formula	space group	system	experiment	functional	remark	theoretical band gap [eV]
GaO	Immm	(010) surface, 9.9 Å film	-	HISS	-	3.82
BaZnO2	Pna21	(110) surface, 9.6 Å film	-	HSE12	-	2.86
V2NiO6	C2/c	(001) slab, 5.3 Å thick layer	-	HSE06	doubtful: two programs disagree under PBEsol	3.82
Al3Ni2IrY3	P-62m	-	-	LDA	-	0.00
Sn2CaTe3	P-3m1	-	-	HSE06	-	0.95
MnAuAg	I4mm	(110) surface, 9.4 Å film	-	r2SCAN	-	0.00
D019 WIr3	P63/mmc	-	-	HSE06	-	0.00
In2Pd3Sb	-	(110) thin film, ≈12-Å-thick layer with the outermost In substituted by Ga, indices in the ordered crystal's lattice basis	-	PBEsol	-	0.00
Zn2RuSi	P6_3/mmc	(10-10) slab, 10.3 Å thick layer	-	HSE06	-	0.00
Mg2Ba3	P4/mmm	-	-	HSE03	-	0.00
V2Ga3Si	Fdd2	-	-	PBEsol	-	0.00
ordered Mg2In2.5Ga0.5	P-1	(100) slab, 10.2 Å thick layer	-	LDA	-	0.00
MoCu2Se4	I-42m	-	-	HSE12s	-	1.50
Cs3H2F	Immm	(001) slab, 6.5 Å thick layer	-	HSE06	-	2.62
orthorhombic Cu2BaSe2	-	(001) slab, 16.0 Å thick layer	bulk Cu2BaSe2 (Pnma): band gap = 1.8 eV (powder, 295 K, diffuse reflectance)	HSE06	-	1.61
Y5SiSe5	C2/m	(010) slab, 8.5 Å thick layer	-	HISS	-	0.00
ordered MoS1.4Se0.2Te0.4	Cm	-	-	HISS	-	1.39
Ag2LaCa2Ge2	R-3m	(11-20) slab, 9.1 Å thick layer	-	HSE06	-	0.00
AlW4Se8	F-43m	-	-	HSE03	-	0.00
Ba2SrS3	Immm	(100) surface, 11.0 Å film	-	PBEsol	-	1.67
ordered CuZn1.5Hg0.5BSe4	C2	-	-	GW (G0W0 from r2SCAN)	-	1.29
MnPSe4	C2/m	atomically thin sheet, 1 monolayer	-	r2SCAN+rVV10	-	0.00
Y6Mg2C	C2/m	(001) slab, 17.1 Å thick layer	-	PBEsol	-	0.00
PdPtSc2	Fm-3m	(110) slab, 6.9 Å thick layer	-	PBEsol	-	0.00